Computed values

With Boltzmann equation in r2SCAN+rVV10, we obtain for MgIn<sub>2</sub>GeN<sub>4</sub> [I-4] (temperature: 300, grain: 20) a κ<sub>l</sub>,avg (300 K, phonon BTE, r2SCAN) of 45.77 W/m-K, a lowest directional κ<sub>L</sub> at 300 K (r2SCAN, phonon BTE) of 43.48 W/m-K, a lattice thermal conductivity anisotropy ratio κ<sub>max</sub>/κ<sub>min</sub> at 300 K (BTE, r2SCAN) of 1.08, a mean fractional phonon linewidth at T = 300 K from r²SCAN Boltzmann transport calculations of 0.39 %, a relative coherence contribution to the lattice thermal conductivity at 300 K (BTE, r2SCAN) of 0.13 % and a direction-averaged lattice thermal conductivity κ<sub>L</sub> for 20 nm grains at 300 K from dispersion-corrected r2SCAN of 5.6 W/m-K. With r2SCAN meta-GGA, we obtain for RbZn<sub>2</sub>Sb<sub>2</sub> [Pnma] a net magnetization of 0.00 Bohr magnetons per atom. With r2SCAN meta-GGA, we obtain for Ta<sub>3</sub>WNi<sub>4</sub>B<sub>4</sub> [Pmm2] an E<sub>form</sub> of -0.55 eV/atom. Calculations on Li2CN2 [R-3] with r2SCAN meta-GGA yield a net magnetization of 0.00 Bohr magnetons per atom. With r2SCAN+rVV10, we obtain for MoN<sub>2</sub>H<sub>2</sub> [P6<sub>3</sub>/mmc] a crystal density of 5.26 g/cm^3, an energy above the convex hull of competing phases of -75 meV per atom and a crystal binding energy relative to isolated atoms of 4.62 eV/atom. Calculations on Ba<sub>2</sub>AuBi [Fm-3m] (carriers: holes) with PBEsol, with the gap widened to HSE06's yield an electronic part of the relative permittivity after widening the bandgap to that of HSE06 of 19.8 and a static dielectric constant ε<sub>0</sub> with a scissor correction to the HSE06 gap of 35.4. With a Pourbaix diagram (r2SCAN, with tabulated energies of ions and oxides), we obtain for HfTaSi [Fmmm] (pH: 7) an energy above the Pourbaix hull at pH = 7 and E = 1.23 V of 9.40 eV/atom, a fraction of non-O, non-H atoms dissolved or released as gas at pH 7 and 1.23 V of 0.00 % and a PBR based on oxygen-containing solid products (pH 7, 1.23 V) of 2.1. With r2SCAN+U+rVV10, we obtain for V<sub>2</sub>OF<sub>9</sub> [P-1] a crystal density of 3.15 g/cm^3 and an energy above the convex hull of competing phases of 51 meV per atom. With r2SCAN, at 300 K with vibrations, we obtain for FeCoGa [P-3m1] a phonon-corrected volume V at 300 K from the r2SCAN meta-GGA of 12.12 A^3/atom. Calculations on ordered GeSe<sub>0.5</sub>S<sub>0.5</sub> [Pmc2<sub>1</sub>] with r2SCAN+D4 yield a crystal density of 4.70 g/cm^3. Calculations on the (103) surface plane of Th<sub>3</sub>Sn<sub>2</sub>S<sub>3</sub> [I4/mmm] with r2SCAN+rVV10 yield a surface formation energy of 1.11 J m⁻². With r2SCAN meta-GGA, we obtain for InNb<sub>2</sub>O<sub>4</sub>F<sub>2</sub> [I4<sub>1</sub>/amd] a mean atomic volume of 16.5 A^3/atom. Calculations on Pd<sub>3</sub>Ga [Pm-3m] with r2SCAN meta-GGA yield an E<sub>form</sub> of -0.45 eV/atom. With r2SCAN meta-GGA, we obtain for MgZr<sub>7</sub>O<sub>15</sub> [P-1] a net magnetization of 0.00 Bohr magnetons per atom. With r2SCAN meta-GGA, we obtain for RbInSn<sub>3</sub>Ge<sub>2</sub> [Cmc2<sub>1</sub>] an E<sub>form</sub> of -0.14 eV/atom. Calculations on Zn<sub>3</sub>GaAl<sub>3</sub> [R-3] with r2SCAN meta-GGA yield a net magnetization of 0.00 Bohr magnetons per atom.